DFT results

With HSE06, we obtain for CuGe$_{2}$N$_{3}$ (Cmc2$_{1}$, No. 36) a calculated energy band gap of 1.6 eV.

Calculations on BaAl$_{2}$ (Fd$\bar{3}$m, No. 227) with r²SCAN yield a calculated energy band gap of 0.0 eV.

Calculations on SrCo4Si2P10 (Pnnm) with HSE06 yield a calculated energy band gap of 0.1 eV.

With G0W0 with spin-orbit coupling, we obtain for KBr$_{3}$ (R$\bar{3}$m, No. 166) a calculated energy band gap of 4.0 eV.

Calculations on Cl₆Na₂Pt (R3̄) with r2SCAN+rVV10 yield a calculated energy band gap of 2.2 eV.

With HSE06, we obtain for Pb$_{3}$SnSe$_{3}$Br$_{2}$ (P3m1, No. 156) a calculated energy band gap of 1.1 eV.

Calculations on elpasolite Cs$_{2}$LiYBr$_{6}$ with HSE06 yield a calculated energy band gap of 5.3 eV. Experimentally, Cs2LiYBr6 (Fm-3m) has a band gap of 5.7 eV.

With HSE06, we obtain for Tl2HgS2 (C2/m) a calculated energy band gap of 1.4 eV.

With r²SCAN, we obtain for KNaNb$_{2}$O$_{6}$ (R3, No. 146) a calculated energy band gap of 2.8 eV.

With HSE06, we obtain for Ba$_{4}$PtS$_{3}$ (P4/mmm, No. 123) a calculated energy band gap of 1.7 eV.

Calculations on Ca3Zn3W2O12 (Ia-3d) with HSE06 yield a calculated energy band gap of 4.4 eV.

With HSE06, we obtain for NaBaAs (P-62m) a calculated energy band gap of 1.4 eV.

Calculations on TlGaS$_{2}$ (I4/mcm, No. 140) with HSE06 yield a calculated energy band gap of 1.3 eV. In experiments on TlGaS2 (C2/c), the band gap is 2.45 eV (direct).

Calculations on Li$_{4}$SrBi$_{2}$Te (P4/mmm, No. 123) with HSE06 yield a calculated energy band gap of 0.0 eV.

With r²SCAN, we obtain for KNaAg2Cl4 (Pmmm) a calculated energy band gap of 2.0 eV.

With r²SCAN, we obtain for Cs4BaSb2 (R3m) a calculated energy band gap of 1.0 eV.

Calculations on InGaSe$_{2}$S (Cc, No. 9) with GW (G0W0@r2SCAN) yield a calculated energy band gap of 2.1 eV.

Calculations on TaGeSb (P4/nmm, No. 129) with r²SCAN yield a calculated energy band gap of 0.0 eV.

With r²SCAN, we obtain for Li$_{3}$WO$_{3}$N (R3m, No. 160) a calculated energy band gap of 4.7 eV.

With HSE06, we obtain for Cs2TlScF6 (Fm-3m) a calculated energy band gap of 6.2 eV.

With HSE06, we obtain for tetragonal BiOBr a calculated energy band gap of 3.1 eV. Measurements on it find a band gap of 2.83 eV (powder, diffuse reflectance).

Calculations on HgHSO$_{4}$ (P2$_{1}$/c, No. 14) with HSE06+D3 yield a calculated energy band gap of 4.8 eV.

With HSE06, we obtain for NiGeSe (P2$_{1}$/c, No. 14) a calculated energy band gap of 0.0 eV.

Calculations on Li$_{2}$HfF$_{6}$ (P$\bar{3}$1m, No. 162) with DD-r2SCANH with spin-orbit coupling yield a calculated energy band gap of 13.4 eV.

Calculations on LuCuTe2 (P3m1) with r2SCAN+rVV10 yield a calculated energy band gap of 0.8 eV.

With HSE06, we obtain for SrBiO$_{2}$I (I4mm, No. 107) a calculated energy band gap of 2.9 eV.

Calculations on NaGeNbO$_{5}$ (P2$_{1}$/c, No. 14) with HSE06 yield a calculated energy band gap of 4.9 eV.

With r²SCAN, we obtain for TbCuTe$_{2}$ (P3m1, No. 156) (remark: 4f levels left out) a calculated energy band gap of 0.8 eV.

Calculations on Cd$_{2}$PI (Pna2$_{1}$, No. 33) with HSE06 yield a calculated energy band gap of 2.0 eV.

Calculations on Ca$_{2}$YH$_{2}$F$_{5}$ (P3m1, No. 156) with r²SCAN yield a calculated energy band gap of 3.1 eV.

Calculations on Hg$_{2}$MoO$_{4}$·H$_{2}$O (P1, No. 1) with HSE06 yield a calculated energy band gap of 3.5 eV.

With GW (G0W0@r2SCAN), we obtain for LiSrAs (Pnma, No. 62) (start: r²SCAN) a calculated energy band gap of 2.2 eV.